Computed values

HSE06 predicts that ordered PbSe0.8Te0.2 (I4/mmm) has a calculated widest gap near the Fermi level of 0.733 eV and a calculated gap between filled and empty levels of 0.733 eV.
PBEsol gives a neutral S vacancy defect (Vac_S) (site 2 of 6) in S6SeZn7 (R3m) (supercell of 42 atoms) a calculated widest gap near the Fermi level of 1.383 eV and a calculated gap between filled and empty levels of 1.383 eV.
HSE06 gives ordered Mg0.5Cd0.5SnAs2 (I-4) a calculated widest gap near the Fermi level of 0.865 eV and a calculated gap between filled and empty levels of 0.865 eV.
AM05 predicts that chalcopyrite copper gallium ditelluride has a calculated widest gap near the Fermi level of 0.333 eV and a calculated gap between filled and empty levels of 0.333 eV. As measured, it has a band gap of 1.2 eV.
HSE06 predicts that Cd7S2Te5 (R3m) has a calculated widest gap near the Fermi level of 0.976 eV and a calculated gap between filled and empty levels of 0.976 eV.
HSE06 gives FrLuS2 (P63/mmc) a calculated widest gap near the Fermi level of 2.862 eV and a calculated gap between filled and empty levels of 2.862 eV.
DD-RSH-CAM gives neutral antisite I on the In sublattice (I_In) in I4InK2Na (P2/m) (supercell of 32 atoms) (remark: doubtful) a calculated widest gap near the Fermi level of 2.647 eV.
HISS predicts that a Sn-for-Hf substitution (Sn_Hf) in polar orthorhombic hafnium dioxide (Pca21) (1 in every 8 substituted) has a calculated widest gap near the Fermi level of 6.684 eV and a calculated gap between filled and empty levels of 6.684 eV. When HfO2 (phase not stated) is measured, the band gap is 5.6 eV (approximate, gate dielectric).
HSE06 predicts that a neutral Cd vacancy defect (Vac_Cd) in CaCd2Cs2S4 (C2/m) (supercell of 36 atoms) has a calculated widest gap near the Fermi level of 2.307 eV, a calculated gap between filled and empty levels of 0.000 eV and a largest spin moment on one atom of 0.752 μB.
r2SCAN+D3(BJ) predicts that Pt substituting for Si in orthorhombic SiS2 (Ibam) (1 in 16) (remark: doubtful) has a calculated widest gap near the Fermi level of 1.604 eV.
MS0 gives a neutral Pt vacancy defect (Vac_Pt) in PtS2Se2Ti (Pm) (supercell of 24 atoms) a calculated widest gap near the Fermi level of 0.780 eV and a calculated gap between filled and empty levels of 0.780 eV.
HSE06 predicts that Ge substituting for In in InAl2NP2 (Imm2) (1 in 5) has a calculated widest gap near the Fermi level of 1.286 eV and a calculated gap between filled and empty levels of 0.000 eV.